When cubic Fe₃Rh₄In (space group Im-3m) is calculated with r2SCAN, the B_0 is 202 GPa.

When monoclinic Li₂Ti₅Se₈ (space group C2/m) (double counting: fixed, bands: r2scan, kelvin: 600) is calculated with r²SCAN+DMFT at 600 K with a fixed double counting, the minimum of the magnetic-ion character at the VBM and at the CBM (DMFT, 0 if gapless or if the gap is set by a wide band) is 0.00 %.

We ran r2SCAN on tetragonal BaNb₂Ni (space group P4bm) (remark: the magnetic order is undecided) and found that its largest site-resolved magnetic moment is 0.12 Bohr magnetons, its J_s is 0.00 T and its absolute value of the spin polarization at E_F is 3 %.

When Ti2NbO5 (space group Pmn21) (no spin) is calculated with r²SCAN+U, the formation energy is -3.00 eV per atom.

We ran r2SCAN on tetragonal diphosphorus pentoxide (space group I-4) and found that its average volume per atom is 13.4 Å³/atom. As measured, P2O5 (Pnma) has a volume of 11.50 Å³/atom (233 K, diffraction).

When tetragonal Fr₄Sr₃CaBi₄ (space group P4/nmm) is calculated with r²SCAN+rVV10, the magnetization M is 0.00 μB per atom.

When In2Te5(I) (space group Cc) is calculated with HSE06, the calculated minimum direct energy gap is 1.64 eV.

We ran r²SCAN+U on monoclinic SrLa₂CoO₆ (space group P2₁) and found that its average volume per atom is 15.9 Å³/atom.

We ran PBEsol on tetragonal Hf₃Ti₂Co₂Pd₁₃ (space group P4/mmm) and found that its ρ is 12.08 g/cc, its E_compound − E_competing phases is 44 meV per atom and its N(E_F) is 0.30 per eV per atom.

When monoclinic ScIrB (space group C2/m) (no spin) is calculated with r2SCAN, the formation energy is -0.83 eV per atom.

When tetragonal SrLa₅Ni₂N₆ (space group P4mm) (double counting: fixed, bands: pbesol, kelvin: 300) is calculated with PBEsol+DMFT at 300 K with a fixed double counting, the minimum of the magnetic-ion character at the VBM and at the CBM (DMFT, 0 if gapless or if the gap is set by a wide band) is 0.00 %.

We ran r²SCAN+U on monoclinic Ni₃Fe₂SnO₈ (space group P2/m) and found that its calculated minimum direct energy gap is 2.26 eV.

When monoclinic YMg₂O₂(PO₄) (space group C2/c) is calculated with r²SCAN+rVV10, the ρ is 3.67 g/cc and the cohesive energy E_c is 6.00 eV per atom.

When monoclinic MgMo₃O₆ (space group Cm) is calculated with r2SCAN, the ρ is 5.90 g/cc, the E_compound − E_competing phases is 179 meV per atom and the cohesive energy E_c is 5.60 eV per atom.

When NaAgSiF6 (space group P21212) is calculated with r2SCAN, the calculated VBM–CBM gap is 3.56 eV.

We ran G0W0@HSE06 with spin-orbit coupling on orthorhombic BaSrAu₂As₂ (space group Pnnm) (start: HSE06) and found that its classification margin from one-shot GW is 0.73 eV, its E_inv (G0W0, negative for inverted bands) is -0.81 eV and its lasting inversion energy from one-shot GW is -0.73 eV.

When orthorhombic LiTaNb₂N₄ (space group Pnn2) is calculated with r2SCAN, the ρ is 8.81 g/cc, the E_compound − E_competing phases is -37 meV per atom, the cohesive energy E_c is 6.58 eV per atom and the N(E_F) is 0.01 per eV per atom.

We ran r2SCAN on tetragonal WMoB (space group P4/mbm) and found that its magnetization M is 0.00 μB per atom.

We ran r²SCAN+rVV10 on monoclinic arsenic monofluoride (space group P2₁) and found that its average volume per atom is 18.2 Å³/atom.

When the (001) surface of Al2Ge2O7 (space group P1) is calculated with PBEsol, the surface formation energy is 1.01 J/m^2.

When tetragonal Nb₄B (space group P4/nbm) is calculated with r2SCAN, the ρ is 7.79 g/cc, the E_compound − E_competing phases is 312 meV per atom, the cohesive energy E_c is 6.43 eV per atom and the N(E_F) is 1.04 per eV per atom.

We ran r²SCAN+rVV10 on monoclinic OsSbTe (space group P2₁) and found that its calculated minimum direct energy gap is 1.43 eV.

We ran HSE06 on orthorhombic chlorine pentafluoride (space group Cmc2₁) and found that its calculated VBM–CBM gap is 5.36 eV.

We ran r2SCAN on trigonal Rh₂Sn₆Ge (space group P-3m1) (no spin) and found that its average volume per atom is 24.1 Å³/atom.

We ran r2SCAN on cubic Pa₃N₄ (space group I-43d) and found that its ρ is 12.95 g/cc, its cohesive energy E_c is 7.07 eV per atom and its N(E_F) is 0.946 per eV per atom.

When monoclinic YTh₃Cr₈Al₆C₆ (space group Cm) is calculated with r2SCAN, the B_0 is 122 GPa.

We ran HSE06+D3 on rhombohedral CuAu₃TeSe (space group R3m) and found that its average volume per atom is 24.4 Å³/atom.

When monoclinic Mn₁₃Pd₇Zn (space group C2) is calculated with r2SCAN, the calculated VBM–CBM gap is 0.00 eV.

When monoclinic CsTe₃I (space group C2) is calculated with r2SCAN, the ρ is 5.16 g/cc, the E_compound − E_competing phases is 13 meV per atom and the cohesive energy E_c is 2.45 eV per atom.

We ran r²SCAN+U on orthorhombic CuCoInO₄ (space group Imma) and found that its average volume per atom is 11.4 Å³/atom.

We ran r²SCAN+rVV10 on rhombohedral MgSnSb₂ (space group R3m) and found that its ρ is 4.68 g/cc, its E_compound − E_competing phases is 76 meV per atom, its cohesive energy E_c is 2.85 eV per atom and its N(E_F) is 0.07 per eV per atom.

We ran r2SCAN on triclinic LuMoO₃ (space group P-1) (no spin) and found that its formation energy is -2.91 eV per atom.